Simulation summary

Calculations on rhombohedral perovskite CsGeI3 with GGA-PBEsol yield a V/N of 40.8 A^3/atom. Measurements on CsGeI3 (R3m) find a volume of 42.79 Å³/atom (293 K, diffraction). With revPBE, we obtain for Zr2InC MAX phase (P63/mmc) an orientation-averaged shear modulus G of 81.0 GPa, an aggregate Young's modulus of 196 GPa, an isotropic Poisson ratio ν of 0.212, an elastic stiffness constant C11 of 243 GPa, an elastic stiffness constant C12 of 59.2 GPa and an elastic stiffness constant C13 of 53.6 GPa. Calculations on cubic MoAg2O4 (Fd-3m, no. 227) with B3LYP yield a lattice parameter a of 9.506 angstrom. When it is measured, a = 9.26 Å (spinel). Calculations on rock salt CaSe with RPBE yield a high-frequency dielectric constant of 5.43. Measurements on it find an electronic permittivity of 5.1 (rock-salt). Calculations on Gd2CuO4 (I4/mmm) (on the r2SCAN structure) with r²SCAN with independent particles and HSE06's gap, at long wavelengths yield an optical index n of 2.26 and a birefringence Δn of 0.426. With HSEsol, we obtain for hexagonal MnPtGa (P63/mmc) a formation enthalpy of -0.76 eV per atom. Calculations on 9R-BaRuO3 (R-3m) with vdW-DF-cx (remark: without LO-TO splitting) yield a maximum zone-center phonon frequency (no LO-TO splitting) of 670 cm^-1. In experiments on it, the highest zone-centre phonon is 625 cm⁻¹ (9-layer polytype, single crystal, 300 K, Raman scattering). Calculations on monoclinic W2YbLiO8 (P2/c, no. 13) with PBE0 yield a net magnetization of 0.08 μB per atom. Calculations on rhombohedral RbBO2 (R-3c, no. 167) with revTPSS yield a V/N of 16.8 A^3/atom. Experiment gives RbBO2 (R-3c) a volume of 16.12 Å³/atom (293 K, diffraction). Calculations on full-Heusler TiRu2Si with HSE06+D3 yield a V/N of 12.6 A^3/atom. With G0W0@HSE06, we obtain for TlSe-type InTlSe2 (after r2SCAN+rVV10 structural relaxation) a calculated smallest direct band-gap energy E_g,dir of 1.64 eV. In experiments on InTlSe2 (I4/mcm), the smallest direct gap is 1.36 eV (TlSe type, single crystal, forbidden direct transition fit, optical absorption). With r²SCAN+rVV10, we obtain for ThCr2Si2-type Pd2LaAs2 a lattice parameter a of 4.313 angstrom and a lattice constant c of 10.390 angstrom. Calculations on orthorhombic CoB (Pnma, no. 62) with B3LYP yield a calculated band gap E_g of 0.47 eV. When it is measured, the band gap is 0 eV (a metal, no gap). With revPBE, we obtain for monoclinic Bi2O3 a lattice parameter a of 5.967 angstrom, a b-axis lattice constant of 8.675 angstrom, a lattice constant c of 7.680 angstrom and a beta of 112.99 deg. Measurements on Bi2O3 (P21/c) find a = 5.849, b = 8.166, c = 7.51 Å (monoclinic alpha, P21/c setting, on the paper's own axes). With GGA-PBE, we obtain for Na2ZnGe2Se6 (I4/mcm) a formation enthalpy of -0.62 eV per atom. With HSE, we obtain for hexagonal Rh3Th7 (P6_3mc, no. 186) a V/N of 27.3 A^3/atom. Experiment gives Rh3Th7 (P63mc) a volume of 27.40 Å³/atom (diffraction). Calculations on orthorhombic LaTe3 (Cmcm, no. 63) with r²SCAN yield a formation enthalpy of -1.24 eV per atom. With LAK, we obtain for full-Heusler SnNbNi2 a lattice parameter a of 6.250 angstrom. Experiment gives it a = 6.162 Å (AlCu2Mn type, powder). With PBE+D3, we obtain for tetragonal CuSr2O2Br2 (I4/mmm, no. 139) a net magnetization of 0.00 μB per atom. With revPBE, we obtain for orthorhombic Ni3La4O10 (Cmce, no. 64) a V/N of 12.8 A^3/atom. In the lab, it shows a volume of 12.16 Å³/atom (diffraction). Calculations on cubic Na2Te (Fm-3m, no. 225) with revPBE+D3 yield a calculated band gap E_g of 2.41 eV. With optB88-vdW, we obtain for orthorhombic Nb2Bi2SrO9 (Cmc2_1, no. 36) (remark: without LO-TO splitting) a maximum zone-center phonon frequency (no LO-TO splitting) of 856 cm^-1. Calculations on orthorhombic LuFeO3 (Pnma) with r²SCAN yield an E_coh of 6.25 eV per atom. Calculations on tetragonal Mn2Sb (P4/nmm) with HSE06+D3 (remark: D3 may have made this false) yield a V/N of 20.5 A^3/atom. When Mn2Sb (P4/nmm) is measured, the volume is 18.17 Å³/atom (diffraction). With HSEsol, we obtain for L21 AlMnCu2 a V/N of 13.1 A^3/atom. Experiment gives it a volume of 13.17 Å³/atom (diffraction). Calculations on perovskite CuKF3 (I4/mcm, no. 140) with r²SCAN+D3 (remark: with HSE06's ε∞) yield a maximum phonon frequency at Γ with the non-analytical term correction of 574 cm^-1. Calculations on CdSiP2 (I-42d) with optB86b-vdW yield a calculated band gap E_g of 1.37 eV. Measurements on it find a band gap of 2.1 eV (chalcopyrite, 77 K, pseudodirect). Calculations on orthorhombic PtCaO3 (Cmcm, no. 63) with revPBE+D3 yield a formation enthalpy of -1.56 eV per atom. With RPBE, we obtain for orthorhombic I (Cmce, no. 64) (remark: it relaxed far from the starting structure) a high-frequency dielectric constant of 5.60. With optB88-vdW, we obtain for monoclinic CuBa2TeO6 (C2/m, no. 12) a calculated smallest direct band-gap energy E_g,dir of 0.77 eV. Calculations on hcp Zn (P63/mmc) with r²SCAN+rVV10 (remark: without LO-TO splitting) yield a maximum zone-center phonon frequency (no LO-TO splitting) of 163 cm^-1. In the lab, Zn (P63/mmc) shows a highest zone-centre phonon of 4.57 THz (hcp, 80 K, Γ3+ mode). With revPBE, we obtain for cubic OsTe2 (Pa-3, no. 205) a lattice parameter a of 6.496 angstrom. In the lab, OsTe2 (Pa-3) shows a = 6.398 Å (pyrite type (C2)).